First-principles data

zinc-blende GaP (space group F-43m)
functional: DFT (PBEsol)
bulk modulus B0: 85 GPa
experiment: bulk modulus = 88.2 GPa (300 K, from measured elastic constants)

Ta3AlC (space group Pm-3m)
functional: rev-vdW-DF2
bulk modulus B0: 213 GPa

rock-salt rubidium fluoride (space group Fm-3m)
functional: DFT (PBE)
Poisson's ratio (Voigt–Reuss–Hill average): 0.275
aggregate compressional wave velocity VP: 3.417 km/s
vt (polycrystal): 1.904 km/s
Debye temperature from elastic wave velocities: 219.9 K
experiment: Poisson's ratio = 0.276 (298.15 K), longitudinal speed of sound = 3.416 km/s (rock salt, 295 K, Hill average of single-crystal constants, ultrasonic pulse), transverse speed of sound = 1.828 km/s (rock salt, 295 K, Hill average of single-crystal constants, ultrasonic pulse), Debye temperature = 222 K (rocksalt, from elastic constants, zero-temperature value from experimental elastic constants)

B2 CuPd
functional: EAM (force field)
cell volume per atom: 14 A^3/atom
experiment: volume = 13.34 Å³/atom (diffraction)

fluorite-type strontium chloride (space group Fm-3m), (001) biaxial strain, ε = +3%
functional: PBE+D3(BJ)
E_strain: 12.00 meV per atom
average in-plane stress (tensile positive): 2.199 GPa

rock-salt barium telluride (space group Fm-3m)
functional: DFT (PBEsol)
hole conductivity effective mass (directional harmonic mean): 0.364 m0
arithmetic mean of the Voigt and Reuss shear moduli: 17.87 GPa
Young's modulus E in the Hill approximation: 45.26 GPa
elastic tensor component C11: 78.74 GPa
elastic tensor component C12: 8.99 GPa

wurtzite zinc telluride, +2.4% [0001] uniaxial strain
functional: hybrid DFT (HSE06)
calculated Eg (direct): 2.137 eV
experiment: ZnTe (P63mc): band gap = 2.3 eV (nanostructure, micro-photoluminescence of single nanowires at room temperature)

α-lithium oxide, (111) biaxial strain, ε = +2.4%
functional: PET-OMat-S (machine-learned potential)
cell volume per atom: 9 A^3/atom
experiment: unstrained Li2O (Fm-3m): volume = 8.19 Å³/atom (diffraction)

B2AlP2Sb (space group P3m1)
functional: DFT (LDA)
cell volume per atom: 16 A^3/atom

hexagonal AlCNbTi (space group P-6m2)
functional: DFT (r2SCAN)
bulk modulus B0: 170 GPa
experiment: AlCNbTi (alloy, P63/mmc): bulk modulus = 183 GPa (synchrotron XRD in diamond anvil cell)

rock-salt strontium oxide, (111) biaxial strain, ε = -0.5%
functional: PET-MAD-S 1.6+D3(BJ) (machine-learned potential)
cell volume per atom: 17 A^3/atom
experiment: unstrained SrO (Fm-3m): volume = 14.99 Å³/atom (diffraction)

tetragonal GePdPt (space group I-4m2)
functional: DFT (PBEsol)
Debye temperature from elastic wave velocities: 249.1 K